Calculated properties

r2SCAN run on Cs2NaFe3As4 (Ibam) finished: volume = 29.0 Å³/atom
r2SCAN run on Na2PtO2 (Immm) finished: volume = 13.5 Å³/atom; vs lab value: volume = 13.71 Å³/atom (diffraction)
r²SCAN+U run on CsBaMoF6 (F-43m) finished: volume = 22.1 Å³/atom
PBE run on CsLi5S3 (P4/nmm) finished: volume = 19.8 Å³/atom
r²SCAN+U run on Rb2Mn4O3F9 (R3) finished: volume = 14.6 Å³/atom
r²SCAN+rVV10 run on Ta12Os4PdSe2 (I4/mmm) finished: volume = 17.3 Å³/atom
r2SCAN run on Ba2RuO3(BO3) (R3m) finished: volume = 13.8 Å³/atom
r2SCAN run on MnCo3N (P4/mmm) finished: volume = 10.7 Å³/atom